Computed values

formula & symmetry & system & lab value & functional & remark & result \\
\hline
Ba1 O6 Sn1 Ti2 & P4/mmm & - & - & GGA-PBEsol & - & volumetric mass density 6.090 g/cc; mean nearest-neighbor separation 2.122 angstrom; length of lattice vector a 3.940 angstrom; c 7.864 angstrom; avg. NN distance at the Sn site (12 neighbors) 2.766 angstrom \\
FeCo2Nb2O8 & C2/c & - & - & r²SCAN & - & magnetization M 0.77 μ_B/atom \\
TaW3 & Pm-3n & +1% biaxial strain in the (110) plane & - & PET-OMAD-S (machine-learned potential) & - & volume 16.6 Å³ per atom \\
Mo1 N4 W2 Zr1 & P3m1 & uniaxial [11-20] strain of +2% & - & PET-OMAD-S (machine-learned potential) & - & strain energy per atom 5.149 meV atom⁻¹; uniaxial tensile stress (negative in compression) 7.626 GPa \\
CaTiB4C4 & P4/m & - & - & MS2 & - & density of states N(E) averaged over approximately E$_F$ ± 0.2 eV 0.135 states/eV per atom \\
Se3 Te1 W2 & P3m1 & ordered P3m1 structure with 24% unlike-atom pairs & - & PBE+D3(BJ) & - & theoretical bandgap energy 0.74 eV \\
Hg1 Pt2 Ti1 & Fm-3m & - & - & GGA-PBEsol & - & volume 16.3 Å³ per atom \\
Zr3N4 & I-43d & - & - & PET-MAD-S 1.6 (machine-learned potential) & - & volume 15.8 Å³ per atom \\
Li1 Se6 Ti3 & P-3m1 & -1.2% (0001) biaxial strain & - & PBE+D3(BJ) & - & volume 19.0 Å³ per atom \\
In3 N8 Sc2 Y3 & Pm & uniaxial [010] strain of +1.5% & - & HSEsol & - & theoretical bandgap energy 2.22 eV \\
Ge4SSe2Te & Pm & -2.25% uniaxial strain along [010] & - & GLLB-SC & - & theoretical E$_g$^dir 1.188 eV \\
Br12 Cs4 Ga1 Nb1 & R-3m & - & - & GGA-PBE & doubtful & effective mass of electrons 2.39 m0 \\
B3 N2 P1 & Imm2 & - & - & LDA & - & effective mass of electrons 0.29 m0 \\
Al1 Co2 Ti1 & P4/mmm & +3% (110) biaxial strain & unstrained Al1 Co2 Ti1 (Fm-3m): ordered moment = 0.35 μB (for Co) & GGA-PBE & doubtful & density of states N(E) averaged over approximately E$_F$ ± 0.2 eV 0.585 states/eV per atom; largest atomic spin magnetic moment 0.583 μ_B; mean in-plane stress (negative in compression) 8.122 GPa \\
tetragonal zirconium oxysulfide & - & +0.75% (001) biaxial strain & - & GGA-PBE & - & harmonic average of the effective mass of holes over crystal directions 0.474 m0; strain energy per atom 1.446 meV atom⁻¹; mean in-plane stress (negative in compression) 2.324 GPa \\
Lu2 O6 Sc1 Y1 & R3 & - & - & LAK & - & effective mass of electrons 0.56 m0 \\